Simulation summary

Task: estimate the r²SCAN result for AuInTe4 (P-1, no. 2).
Answer: bulk modulus K 29 GPa

Q: What does HSE give for Cd3HgZn2S6 (P3m1, no. 156)?
A: The calculated maximum gap around the Fermi energy is 1.832 eV and the calculated E_LUMO − E_HOMO is 1.832 eV.

Q: What does AM05 give for an Ag substitutional on Ni (site 3 of 5) in Ni12ZnSb3 (P4/mmm, no. 123) (8.33% Ag substitution)?
A: The density of states within about 0.4 eV of the Fermi energy is 0.803 states/eV per atom.

Task: estimate the r²SCAN result for a Bi substitutional on Te in Zn3GeTe2F6 (C2, no. 5) (12.5% Bi substitution).
Answer: lattice constant a 12.86 angstrom, lattice constant b 7.057 angstrom, unit-cell parameter c 4.548 angstrom, average distance from the impurity site to the 4 nearest atoms 2.719 angstrom and change in cell volume per atom 0.881 %

Q: What does r²SCAN give for the ZrCoGa(10-10) surface (P-62m, no. 189) (7.9-Å-thick slab)?
A: The WF is 4.06 eV.

Task: estimate the MACE-MPA-0 (machine-learned potential) result for ScAl5N6 (P31m, no. 157).
Answer: elastic tensor component C44 91.33 GPa, Poisson's ratio (Voigt–Reuss–Hill average) 0.266, polycrystalline longitudinal sound velocity 9.338 km s⁻¹, vt (polycrystal) 5.276 km s⁻¹ and Debye temperature ΘD from the average sound velocity 781.0 K

Task: estimate the WC result for Hg2Mg3Se3Te2 (Cm).
Answer: calculated bandgap 0.54 eV

Task: estimate the HSE result for a (100) film of Sc5SiSe4 (about 9 Å thick ({310} on the underlying cubic axes), with Te for the outermost Se).
Answer: density of states within about 0.2 eV of the Fermi energy 0.371 states/eV per atom

Measurements on ZnTe (F-43m) find a band gap of 2.39 eV (2 K).
Task: estimate the r2SCANh result for ZnTe (P6422, no. 181).
Answer: calculated maximum gap around the Fermi energy 1.471 eV and calculated E_LUMO − E_HOMO 1.471 eV

Q: What does r²SCAN give for a neutral H interstitial in Ca2Rh3As (R-3m) (24-atom cell, from the pure elements)?
A: The formation energy E_f is -0.20 eV.

Experimentally, HfMn2 (P63/mmc) has a formation enthalpy of -60.9 kJ/mol (powder, high-temperature direct synthesis calorimetry).
Task: estimate the GGA-PBEsol result for HfMn2 (P63/mmc, no. 194).
Answer: ΔHf -0.30 eV per atom

Q: What does PET-OMat-S (machine-learned potential) give for Ta8Zn (I4/mmm)?
A: The ΔHf is 0.03 eV per atom.

Task: estimate the PET-OMat-S (machine-learned potential) result for Sc2NiAl4Ge2 (I4/mmm, no. 139).
Answer: bulk modulus K 91 GPa

Task: estimate the GGA-PBEsol result for a neutral Se-on-Ag antisite in AgSeF5 (Cc, no. 9) (28-atom supercell, referenced to the pure elements).
Answer: formation energy E_f 2.47 eV

Q: What does r²SCAN give for Y2Ni4ZnAs3 (P-4m2, no. 115)?
A: The density of states within about 0.4 eV of the Fermi energy is 0.529 states/eV per atom.

Task: estimate the r2SCAN-L result for Rh3Ga2Al2 (R-3m, no. 166).
Answer: density of states within about 0.4 eV of the Fermi energy 0.414 states/eV per atom

Task: estimate the rev-vdW-DF2 result for the (11-20) surface of Sc2SbTe (R3m) (4.0 Å film) (remark: doubtful: it includes the strain energy of another functional's geometry).
Answer: surface formation energy 0.85 J/m²

Q: What does AM05 give for a (100) slab of Y2RhSi2 (roughly 13 angstroms thick, using the ordered phase's crystallographic axes)?
A: The calculated bandgap is 0.00 eV.

Task: estimate the r²SCAN result for a neutral Se vacancy (next to 1 In and 3 Ti) in CuTi4InSe8 (I-4m2, no. 119) (28-atom supercell, referenced to the pure elements).
Answer: formation energy E_f 1.96 eV

Q: What does r²SCAN give for the TiMo3(010) surface (P21/m, no. 11) (4.4-Å-thick slab)?
A: The density of states within about 0.2 eV of the Fermi energy is 1.415 states/eV per atom.

Task: estimate the GGA-PBEsol result for a (100) slab of NiAl2 (slab thickness ca. 13 Å, Miller indices {111} referred to the underlying cubic lattice) (remark: doubtful).
Answer: density of states within about 0.2 eV of the Fermi energy 0.549 states/eV per atom

Task: estimate the r2SCAN+SOC result for a neutral vanadium vacancy in Ta5VC3 (P3m1, no. 156) (36-atom supercell, referenced to the pure elements) (remark: doubtful: it includes the strain energy of another functional's geometry).
Answer: formation energy E_f 4.71 eV

Task: estimate the OFR2 result for a C substitutional on N (site 3 of 3) in Nb2Mo3N5 (P-6m2, no. 187) (1 in every 20 substituted).
Answer: density of states within about 0.4 eV of the Fermi energy 0.431 states/eV per atom

Q: What does DFT-LDA give for a (110) slab of ZrPd2In (≈7 Å thick, In → Ga substitution at the outermost In sites)?
A: The WF is 4.19 eV.